DFT results

Task: estimate the GGA-PBE result for tetragonal Ti$_8$Mn$_2$NiCu in No. 123.
Answer: volume 15 Å³/atom

Q: What does GGA-PBEsol give for rhombohedral Sb (under biaxial strain of +1.2% in the (0001) plane)?
A: The strain normal to the (0001) plane is -1.281 %.

Task: estimate the r²SCAN result for cubic Zr$_3$Cu in No. 221.
Answer: volume 20 Å³/atom

Q: What does AM05 give for NbV2WSi8 in Pmmm (at 8 GPa)?
A: The density of states within about 0.4 eV of the Fermi level is 0.329 states/eV per atom.

Task: estimate the PET-OMAD-S (machine-learned potential) result for Zr5CN4 in R-3m (remark: without LO-TO splitting).
Answer: highest zone-center phonon 598 cm-1

Task: estimate the MACE-MPA-0 (machine-learned potential) result for trigonal PdNiAu$_2$Sn$_4$ in No. 164 (under biaxial strain of +1.2% in the (0001) plane).
Answer: volume 22 Å³/atom

Q: What does rev-vdW-DF2 give for h-BN in No. 194 (-1.2% strain applied along the [11$\bar{2}$0] axis)?
A: The mean transverse strain is 0.087 %.

Q: What does GGA-PBE give for trigonal Cu$_2$InGaO$_4$ in No. 164 (under biaxial strain of +1.2% in the (0001) plane)?
A: The volume is 13 Å³/atom.

When PbTiO3 (P4mm) is measured, the volume is 12.67 Å³/atom (158 K, diffraction).
Q: What does MACE-MPA-0 (machine-learned potential) give for orthorhombic PbTiO$_3$ in No. 74?
A: The volume is 13 Å³/atom.

Task: estimate the r²SCAN result for TaZrTi2O8 in Cmm2 (remark: doubtful).
Answer: density of states within about 0.4 eV of the Fermi level 0.306 states/eV per atom and spin polarisation near the Fermi level 77.94 %

Q: What does AM05 give for trigonal Sn3SSeTe in P3m1, trigonal (at the lattice parameters of Pb3SSeTe)?
A: The theoretical band gap is 0.3 eV.

Q: What does SCAN give for rhombohedral InAl$_3$O$_6$ in No. 146?
A: The electron effective mass is 0.39 m_e.

Q: What does r²SCAN give for InSn3 in Fm-3m?
A: The lattice constant a is 7.583 Å, the density is 7.173 g/cm³, the mean distance to the nearest neighbour is 3.284 Å, the shortest distance from Sn to its first shell of neighbours is 3.284 Å and the longest distance from Sn to its first shell of neighbours is 3.284 Å.

In experiments on GaAlO3 (alloy, R-3c), the band gap is 6.45 eV (film, XPS energy-loss onset).
Task: estimate the PBE0@PBE result for rhombohedral GaAlO$_3$ in No. 161.
Answer: theoretical band gap 6.4 eV

Task: estimate the GGA-PBEsol result for tetragonal HfGeTiSiO$_8$ in No. 119 (P = 10 GPa).
Answer: volume 10 Å³/atom

Q: What does PET-OMat-S (machine-learned potential) give for a sheet of SnS2 (+1.5% biaxial strain in its plane) (remark: without LO-TO splitting)?
A: The highest zone-center phonon is 336 cm-1.

Q: What does PET-OMAD-S (machine-learned potential) give for monoclinic In$_6$P$_5$As in No. 6?
A: The volume is 26 Å³/atom.

Q: What does optB86b-vdW give for orthorhombic TiVO$_4$ in No. 26?
A: The magnetic moment is 0.2 μB/atom.

Q: What does PBEsol+D3(BJ) give for cubic Sr$_3$AsSb in No. 221 (remark: doubtful: the gap is so narrow that the bands may be inverted)?
A: The electron effective mass is 0.03 m_e.

Task: estimate the PET-OMAD-S (machine-learned potential) result for tetragonal Al$_2$PAs in No. 115.
Answer: volume 22 Å³/atom

Task: estimate the GGA-PBE result for monoclinic PtPd$_2$Ni$_3$Si$_3$ in No. 6.
Answer: shortest distance from Pd to its first shell of neighbours 2.310 Å and longest distance from Pd to its first shell of neighbours 2.980 Å

Task: estimate the r²SCAN result for orthorhombic Mg$_2$CdZn$_3$O$_6$ in No. 47.
Answer: theoretical band gap 1.6 eV

Q: What does GGA-PBEsol give for hexagonal Ta$_2$Nb$_3$N$_5$ in No. 187?
A: The volume is 11 Å³/atom.

Q: What does GGA-PBE give for tetragonal CaCdHg$_6$S$_8$ in No. 111 (P = 8 GPa)?
A: The theoretical band gap is 0.4 eV.

Task: estimate the rev-vdW-DF2 result for trigonal SnPt$_2$S$_6$ in No. 162 (under biaxial strain of +1% in the (0001) plane).
Answer: volume 21 Å³/atom

Q: What does HSE give for YLaSiGeO7 in P1?
A: The theoretical band gap is 6.1 eV.

Q: What does MACE-MPA-0 (machine-learned potential) give for antifluorite Na$_2$O (strained +4.5% in shear between [001] and [110])?
A: The energy relative to the unstrained cell is 1.861 meV/atom and the shear stress is 0.910 GPa.

Task: estimate the r²SCAN result for In3As2Sb in P1 (+1.5% biaxial strain in the (010) plane).
Answer: energy relative to the unstrained cell 4.378 meV/atom and mean in-plane stress, positive in tension 1.519 GPa

Q: What does r²SCAN give for trigonal MgCd$_2$ZnS$_4$ in No. 156 (+1% strain applied along the [1$\bar{1}$00] axis)?
A: The lattice constant a is 4.054 Å, the lattice constant c is 13.19 Å, the density is 3.945 g/cm³, the mean distance to the nearest neighbour is 2.441 Å, the shortest distance from Zn to its first shell of neighbours is 2.333 Å and the longest distance from Zn to its first shell of neighbours is 2.439 Å.

Task: estimate the r²SCAN result for tetragonal Li$_3$Ge$_2$ in No. 127 (remark: doubtful).
Answer: lattice constant c 3.167 Å

Q: What does GGA-PBEsol give for a 2D sheet of ZrSeTe (in-plane uniaxial ε = -0.8%, ⊥ shortest lattice translation)?
A: The mean distance to the nearest neighbour is 2.731 Å, the height between the outermost atoms is 3.404 Å, the shortest distance from Te to its first shell of neighbours is 2.893 Å, the longest distance from Te to its first shell of neighbours is 2.899 Å and the transverse strain in the plane is 0.127 %.

Task: estimate the GGA-PBEsol result for orthorhombic AlGaB$_2$N$_4$ in No. 38 (-2% strain applied along the [001] axis).
Answer: volume 8 Å³/atom